| Formula | Symmetry | Case | Method | Remark | Result | measured |
|---|---|---|---|---|---|---|
| In2SeS | - | free-standing 2D crystal | HSE06 | doubtful | ionization energy 6.81 eV | - |
| Y6ScInN8 | C2/m | - | r2SCAN | - | energy of formation -1.77 eV/atom | - |
| TaMoN2 | P3m1 | - | PET-OMAD-S (machine-learned potential) | - | bulk modulus 332 GPa | - |
| HfSSe | P3m1 | +3% biaxial strain in the (0001) plane | LDA | - | calculated smallest direct gap 1.111 eV | - |
| MnBr2 (manganese bromide) | C2/m | at p = 0.5 GPa | rev-vdW-DF2 | - | lattice constant a 6.594 Å; lattice constant b 3.806 Å; lattice constant c 6.124 Å; density 4.641 g/cm³; mean distance to the nearest neighbour 2.666 Å; shortest distance from Br to its first shell of neighbours 2.666 Å | MnBr2 (P-3m1) at ambient pressure: density = 4.4 g/cm³ |
| NaCl-type sodium iodide | - | - | PBE0@PBE | - | calculated smallest direct gap 5.402 eV | band gap = 5.8 eV |
| SnO2 (stannic oxide) | P6222 | - | PBE | - | volume 23.3 Å³/atom | SnO2 (P42/mnm): volume = 11.92 Å³/atom (diffraction) |
| ilmenite cadmium metastannate | R-3 | +1.5% axial strain in the [0001] direction | LDA | - | lattice constant a 5.430 Å; lattice constant c 15.01 Å; density 7.257 g/cm³; mean distance to the nearest neighbour 2.079 Å; shortest distance from Sn to its first shell of neighbours 2.046 Å; longest distance from Sn to its first shell of neighbours 2.108 Å | unstrained CdSnO3 (ilmenite, R-3): a = 5.453, c = 14.96 Å (298 K); unstrained CdSnO3 (perovskite type, Pnma): density = 7.615 g/cm³ (X-ray cell volume) |